Computed values

Within HSE06, tetragonal Hg3ZnTe4 (P-4m2) (-1.2% biaxial strain parallel to (001)) is found to have a calculated bandgap of 0.23 eV.

tetragonal Cs2CuAsBr6 (P4/mmm) (at 3 gigapascals) was studied in PBEsol, where its ΔV/V equals -7.778 %.

Within MACE-MPA-0 (machine-learned potential), trigonal InAl2P3 (P3m1) (uniaxial [1-100] strain of +2%) is found to have a mean atomic volume of 22.7 Å³ per atom.

orthorhombic GaAl2N3 (Cmc21) (cell parameters taken from InAl2N3) was studied in RPBE, where its calculated minimum direct band gap equals 2.539 eV. In the lab, GaAl2N3 (alloy, P63mc) shows a band gap of 4.87 eV (film, optical transmittance and reflectance).

Within PET-MAD-S 1.6 (machine-learned potential), trigonal Ge3S2Se (P-3m1) is found to have a heat of formation of -0.16 eV/atom.

trigonal Ti2W3CN4 (P3m1) (-1.5% biaxial strain parallel to (0001)) was studied in PET-MAD-S 1.6 (machine-learned potential), where its mean atomic volume equals 9.8 Å³ per atom.

Within HSE06@PBE, orthorhombic SnGeSe2 (Pmn21) (+2.4% biaxial strain parallel to (010)) is found to have a calculated bandgap of 1.20 eV.

Within GW (G0W0 from PBE), trigonal GaAl2PAs2 (P3m1) (-3.6% biaxial strain parallel to (0001)) is found to have a calculated bandgap of 1.42 eV.

Within optB86b-vdW, Pb2GeSiO8 (Cmm2) is found to have a mean atomic volume of 11.5 Å³ per atom.

Within WC, rhombohedral InAlPAs (R3m) (+2% biaxial strain parallel to (0001)) is found to have a calculated bandgap of 0.66 eV.

Within PBE, Co3TlN (Pm-3m) is found to have a mean atomic volume of 11.7 Å³ per atom.

Within HSE06, tetragonal Bi2Mn2O3Se2 (I4/mmm) (uniaxial [100] strain of +1%) (remark: not the ground state) is found to have a net spin moment of 1.11 Bohr magnetons per atom.

hexagonal Nb3AlC2 (P63/mmc) was studied in PBE (remark: doubtful: it includes the strain energy of another functional's geometry), where its heat of formation equals -0.62 eV/atom.

Within rSCAN, trigonal Al2NP (P-3m1) is found to have a density of electronic states g(E) within roughly 0.2 eV on either side of the Fermi level of 0.277 states/eV per atom and a mean magnitude of the group velocity on the Fermi surface of 10.37 10⁵ m/s.

kesterite Cu2ZnSnSe4 (I-4) was studied in PBE, where its mean atomic volume equals 24.0 Å³ per atom. When Cu2ZnSnSe4 (I-42m) is measured, the volume is 22.93 Å³/atom (diffraction).

Within revPBE, trigonal Ni2NBr (P3m1) is found to have a calculated bandgap of 0.00 eV.